Computed values

Formula, Space group, Case, Functional, Remark, Result, expt.
ScBN2, "Cm, no. 8", -, rev-vdW-DF2, -, electron effective mass 0.82 m₀, -
PbHfS3, "Pnma, no. 62", -0.5% uniaxial strain along [010], PBEsol, -, strain energy 0.194 meV per atom; uniaxial stress σ (positive in tension) -0.508 GPa, -
caesium dichloroiodide, "R-3m, no. 166", +3% shear strain between [0001] and [1-100], PBE+D3, -, computed band gap E_g 2.02 eV, -
ordered Cd0.125Zn0.875Te, "R3m, no. 160", +1% biaxial strain in the (0001) plane, bond-order (force field), -, strain energy 1.491 meV per atom; mean biaxial stress (tension positive) 0.826 GPa, -
ScRuAl2O6, R3, -, PBEsol, -, total magnetic moment per atom 0.10 μB per atom, -
Li3Mg3Ag2, "Amm2, no. 38", -, PET-OMat-S (machine-learned potential), -, frequency of the lowest Γ-point optical mode (negative values denote imaginary frequencies) 62.31 cm-1, -
InGaPAs, "R3m, no. 160", -, HSE06, -, computed band gap E_g 1.15 eV, -
Al3P2As, "P3m1, no. 156", -1.6% biaxial strain in the (0001) plane, MACE-MPA-0 (machine-learned potential), -, strain energy 6.510 meV per atom; mean biaxial stress (tension positive) -3.078 GPa, -
ordered Zr0.25Ti0.75Se2, "P-4m2, no. 115", +1% biaxial strain in the (100) plane, MACE-MPA-0 (machine-learned potential), -, strain energy 0.721 meV per atom; mean biaxial stress (tension positive) 0.457 GPa, -
HfSnS4, P-3m1, +1.6% uniaxial strain along [11-20], HSE06@PBE, -, computed minimum direct band gap 2.604 eV, -
cubic hafnia, -, -, HSE06@PBE, -, computed band gap E_g 5.54 eV, HfO2 (phase not stated): band gap 5.68 eV
w-aluminum nitride, -, -2% biaxial strain in the (0001) plane, PBE, -, cell volume per atom 10.4 Å³ per atom, unstrained AlN (P63mc): volume 10.43 Å³/atom (diffraction)
Ta4N5, "I4/m, no. 87", -, PBEsol, -, cell volume per atom 11.0 Å³ per atom, -
WMo3S4Se4, "P3m1, no. 156", "+2% biaxial strain in the (0001) plane, other dimensions held", GFN1-xTB (tight binding), doubtful: it relaxed to a cell whose proportions differ from the given one's by over 8%, electron effective mass 0.87 m₀, -
Ba2LaNbS6, C2/m, +1.6% biaxial strain in the (001) plane, PET-OMAD-S (machine-learned potential), -, strain energy 1.757 meV per atom; mean biaxial stress (tension positive) 0.644 GPa, -
wurtzite gallium(III) phosphide, -, -, HSE06@PBE, -, computed minimum direct band gap 2.155 eV, "GaP (P63mc): band gap 2.19 eV (nanostructure, film, 10 K, photoluminescence excitation)"